{"compound": "CoTaZrSi2", "space_group": "I-4m2, No. 119", "system": "-3% biaxial strain in the (001) plane", "method": "WC", "electronic DOS in a window of about ±0.2 eV centered on the Fermi energy [states/eV per atom]": 0.778, "spin polarization near EF [%]": 7.92, "maximum site-projected spin moment [μB]": 1.098}
{"compound": "NbS2", "system": "freestanding sheet", "method": "PET-OMat-S (machine-learned potential)", "lowest optical-branch frequency at the BZ center (negative for an imaginary mode) [cm⁻¹]": 211.7}
{"compound": "HgCd5S2Se4", "space_group": "P3m1, No. 156", "system": "+0.8% biaxial strain in the (0001) plane", "method": "DFT (PBE)", "E_strained − E_unstrained [meV atom⁻¹]": 0.880, "average in-plane normal stress (+ tensile, − compressive) [GPa]": 0.628}
{"compound": "HfZrO4", "space_group": "P-4m2", "system": "+1.6% uniaxial strain along [001], other dimensions held", "method": "SCAN", "theoretical minimum direct band gap [eV]": 4.864}
{"compound": "Al4GaSc3O12", "space_group": "R3, No. 146", "method": "DFT (PBEsol)", "formation energy per atom [eV/atom]": -3.14}
{"compound": "Ti2NiSi", "space_group": "I-4m2", "method": "revPBE", "remark": "doubtful: it includes the strain energy of another functional's geometry", "formation energy per atom [eV/atom]": -0.45}
{"compound": "ordered In1.5Al0.5O3", "space_group": "R3, No. 146", "system": "-2.4% biaxial strain in the (10-10) plane", "method": "MACE-MPA-0 (machine-learned potential)", "E_strained − E_unstrained [meV atom⁻¹]": 11.78, "average in-plane normal stress (+ tensile, − compressive) [GPa]": -6.709}
{"compound": "Ni2Pd3CoFe2", "space_group": "Pmmm, No. 47", "method": "DFT-LDA", "unit-cell edge length a [Å]": 3.573, "cell length b [Å]": 3.707, "c [Å]": 7.233, "mass density [g/cc]": 10.53, "mean nearest-neighbour (NN) spacing [Å]": 2.504}
{"compound": "tetragonal SrTiO3", "space_group": "I4/mcm", "method": "DFT (PBEsol)", "me* [mₑ]": 0.58, "measured": "electron mass = 1.5 m_e (single crystal, quantum oscillations)"}
{"compound": "VHfSe4", "space_group": "Pc, No. 7", "method": "DFT (PBEsol)", "electronic DOS in a window of about ±0.4 eV centered on the Fermi energy [states/eV per atom]": 0.370, "spin polarization near EF [%]": 72.74, "maximum site-projected spin moment [μB]": 1.221}
{"compound": "ordered Cd0.5Hg0.5Te", "space_group": "P3m1, No. 156", "system": "-2% uniaxial strain along [11-20]", "method": "Stillinger-Weber (force field)", "lowest optical-branch frequency at the BZ center (negative for an imaginary mode) [cm⁻¹]": 45.00}
{"compound": "Zn2Hg2S3Te", "space_group": "P3m1, No. 156", "method": "Stillinger-Weber (force field)", "B0 [GPa]": 85}
{"compound": "SnCu", "space_group": "P6/mmm, No. 191", "system": "+1.2% biaxial strain in the (0001) plane", "method": "r²SCAN+rVV10", "atomic volume [A^3/atom]": 19.0, "measured": "unstrained SnCu (P63/mmc): volume = 19.33 Å³/atom (diffraction)"}
{"compound": "TiSiC2", "space_group": "P6_3mc, No. 186", "system": "on the lattice of HfSiC2", "method": "DFT (PBEsol)", "B0 [GPa]": 115}
{"compound": "cubic perovskite SnCaO3", "method": "DFT (PBE)", "atomic volume [A^3/atom]": 13.4, "measured": "volume = 12.28 Å³/atom (diffraction)"}
{"compound": "ordered In0.5Ga0.5N", "space_group": "Cm, No. 8", "system": "-3% uniaxial strain along [001]", "method": "GFN1-xTB (tight binding)", "E_strained − E_unstrained [meV atom⁻¹]": 5.813, "uniaxial stress σ (positive in tension) [GPa]": -4.133}
{"compound": "Al3In2NP4", "space_group": "Cm, No. 8", "system": "+2% biaxial strain in the (010) plane", "method": "DFT (PBEsol)", "atomic volume [A^3/atom]": 20.4}
{"compound": "ZnCoO2", "space_group": "P3m1, No. 156", "system": "P3m1 order with 17% unlike pairs", "method": "DFT (PBE)", "maximum site-projected spin moment [μB]": 2.442}
{"compound": "ordered Si0.5Ge0.25Sn0.25", "space_group": "P3m1, No. 156", "method": "DFT (PBE)", "atomic volume [A^3/atom]": 24.9}
{"compound": "ordered Mg0.125Zn0.875Te", "space_group": "Pm, No. 6", "system": "+2.4% uniaxial strain along [100]", "method": "HSE06@PBE", "theoretical minimum direct band gap [eV]": 2.121}
{"compound": "AlCaAgAs2", "space_group": "Pmmm, No. 47", "method": "PET-OMat-S (machine-learned potential)", "remark": "without LO-TO splitting", "highest optical phonon frequency at Γ [cm⁻¹]": 236}
{"compound": "YHfCoNi", "space_group": "Pmc21", "method": "DFT (PBEsol)", "electronic DOS in a window of about ±0.2 eV centered on the Fermi energy [states/eV per atom]": 0.744}
{"compound": "NbFeS4", "space_group": "Pm, No. 6", "method": "rev-vdW-DF2", "atomic volume [A^3/atom]": 17.3}
{"compound": "open-framework Si (Si24)", "space_group": "Cmcm, No. 63", "method": "HSE06@PBE", "theoretical band gap Eg [eV]": 1.06, "measured": "band gap = 1.35 eV (Si24, quasi-direct)"}
{"compound": "Nb2PdS6", "system": "freestanding sheet", "method": "HSE06 hybrid DFT", "remark": "doubtful: this k-mesh is coarse for a metal", "work function Φ [eV]": 5.76}
{"compound": "Ru2CaPbO6", "space_group": "I-42m, No. 121", "system": "-1% uniaxial strain along [100]", "method": "DFT (PBE)", "c [Å]": 8.050, "mass density [g/cc]": 7.472, "mean nearest-neighbour (NN) spacing [Å]": 2.100, "min. O–1NN distance [Å]": 2.000, "longest O bond length in the first coordination shell [Å]": 2.013, "mean transverse strain ε_trans [%]": 0.338}
{"compound": "ordered GeS0.5Te0.5", "space_group": "Cm, No. 8", "system": "at 2 GPa", "method": "DFT (PBE)", "theoretical band gap Eg [eV]": 0.45}
{"compound": "Sn2GeSi", "space_group": "Pmm2", "system": "-1% uniaxial strain along [001]", "method": "DFT (PBE)", "longest Ge bond length in the first coordination shell [Å]": 2.673, "mean transverse strain ε_trans [%]": 0.302}
{"compound": "CrSi2", "space_group": "P6422", "method": "DFT-LDA", "remark": "without LO-TO splitting", "highest optical phonon frequency at Γ [cm⁻¹]": 489, "measured": "highest zone-centre phonon = 456 cm⁻¹ (single crystal, 295 K, circularly polarised Raman)"}
{"compound": "AuBiTe2", "space_group": "P3m1", "method": "DFT (PBE)", "formation energy per atom [eV/atom]": 0.03}
{"compound": "ScCr2Si3", "space_group": "I4/mmm", "method": "DFT (PBE)", "formation energy per atom [eV/atom]": -0.20}
{"compound": "Ti3Sr2BaO9", "space_group": "P-3m1, No. 164", "system": "+2.25% biaxial strain in the (0001) plane, other dimensions held", "method": "HSE06 hybrid DFT", "theoretical minimum direct band gap [eV]": 3.283}